First-principles data

Within PBE, tetragonal barium strontium titanium oxide BaSrTi₂O₆ in P4/mmm (under uniaxial strain of -0.75% in the [001] direction) is found to have a unit cell dimension a of 3.996 Å, a lattice constant c of 7.913 Å, a theoretical density of 5.477 g/cc, a mean nearest-neighbor separation of 2.141 Å, a smallest first-neighbour distance of strontium of 2.764 Å and a distance from strontium to the furthest atom in its first coordination sphere of 2.825 Å.
Within PBE+D3(BJ), hexagonal indium telluride InTe in P-6m2 (+0.75% equibiaxial strain in (0001)) is found to have a unit cell dimension a of 4.342 Å, a lattice constant c of 17.20 Å, a theoretical density of 5.735 g/cc, a mean nearest-neighbor separation of 2.820 Å, a smallest first-neighbour distance of tellurium of 2.858 Å and a distance from tellurium to the furthest atom in its first coordination sphere of 2.861 Å. Measurements on unstrained InTe (tetragonal, I4/mcm) find a density of 6.29 g/cm³.
A 2D form of Hf1 S1 Se1 (uniaxial Δa/a0 = +1.6%, with a the shortest lattice vector) was studied in LDA, where its unit cell dimension a equals 3.677 Å, its b equals 6.235 Å, its mean nearest-neighbor separation equals 2.547 Å, its vertical distance between the top and bottom atoms equals 3.169 Å, its smallest first-neighbour distance of selenium equals 2.629 Å and its distance from selenium to the furthest atom in its first coordination sphere equals 2.656 Å.
monoclinic C2 Ge1 Si9 in Cm (-3% equibiaxial strain in (010)) was studied in r²SCAN, where its unit cell dimension a equals 18.13 Å, its b equals 3.657 Å, its lattice constant c equals 6.097 Å, its theoretical density equals 3.043 g/cc, its mean nearest-neighbor separation equals 2.049 Å and its smallest first-neighbour distance of carbon equals 1.871 Å.
Within PBE, monoclinic cadmium manganese oxide CdMnO₂ in C2/m (under uniaxial strain of -0.8% in the [100] direction) is found to have a unit cell dimension a of 5.615 Å, a b of 3.238 Å, a lattice constant c of 5.760 Å, a theoretical density of 6.722 g/cc, a mean nearest-neighbor separation of 2.246 Å and a smallest first-neighbour distance of cadmium of 2.392 Å.
Within r²SCAN, orthorhombic Al2 S1 Te1 in Fmmm is found to have a unit cell dimension a of 6.260 Å, a b of 11.21 Å, a lattice constant c of 11.74 Å, a theoretical density of 3.447 g/cc and a mean nearest-neighbor separation of 2.566 Å.
Within PBE, monoclinic Ge5 N8 Si1 in Pm (under uniaxial strain of +0.75% in the [010] direction) is found to have a unit cell dimension a of 8.021 Å, a b of 3.101 Å, a lattice constant c of 8.038 Å, a theoretical density of 4.821 g/cc, a mean nearest-neighbor separation of 1.823 Å and a smallest first-neighbour distance of silicon of 1.747 Å.
Within PBEsol, rhombohedral lanthanum iron aluminum oxide La₂FeAlO₆ in R-3 is found to have a unit cell dimension a of 5.363 Å, a lattice constant c of 13.00 Å, a theoretical density of 7.027 g/cc, a mean nearest-neighbor separation of 2.007 Å, a smallest first-neighbour distance of aluminum of 1.888 Å and a distance from aluminum to the furthest atom in its first coordination sphere of 1.888 Å.
monoclinic Ge1 Li1 O5 Ta1 in C2/c (under uniaxial strain of +2.4% in the [010] direction) was studied in PBEsol, where its unit cell dimension a equals 7.555 Å, its b equals 8.317 Å, its lattice constant c equals 7.467 Å, its theoretical density equals 5.525 g/cc, its mean nearest-neighbor separation equals 1.838 Å and its smallest first-neighbour distance of oxygen equals 1.758 Å. Experiment gives Ge1 Li1 O5 Ta1 (C2/c) a = 7.589, b = 8.13, c = 7.509 Å (diffraction structure determination, on the paper's own axes).
monoclinic Ga1 Li1 O4 Si1 in C2/m (4 GPa) was studied in PBEsol, where its unit cell dimension a equals 9.765 Å, its b equals 5.573 Å, its lattice constant c equals 4.731 Å, its theoretical density equals 4.353 g/cc, its mean nearest-neighbor separation equals 1.729 Å and its smallest first-neighbour distance of oxygen equals 1.610 Å.
Within PBE+D3(BJ), rhombohedral SbI₃ in R-3 (+3% equibiaxial strain in (0001)) is found to have a unit cell dimension a of 7.608 Å, a lattice constant c of 20.09 Å, a theoretical density of 4.970 g/cc, a mean nearest-neighbor separation of 3.017 Å, a smallest first-neighbour distance of antimony of 3.017 Å and a distance from antimony to the furthest atom in its first coordination sphere of 3.079 Å. In the lab, unstrained SbI3 (DO5, R-3) shows a = 7.5, c = 20.93 Å. In the lab, unstrained SbI3 (rhombohedral, R-3) shows a density of 4.92 g/cm³ (298 K).
trigonal Ga1 In3 Se2 Te2 in P3m1 (+1.6% equibiaxial strain in (0001)) was studied in PBE+D3(BJ), where its unit cell dimension a equals 4.185 Å, its lattice constant c equals 16.53 Å, its theoretical density equals 5.480 g/cc, its mean nearest-neighbor separation equals 2.722 Å, its smallest first-neighbour distance of indium equals 2.642 Å and its distance from indium to the furthest atom in its first coordination sphere equals 2.830 Å.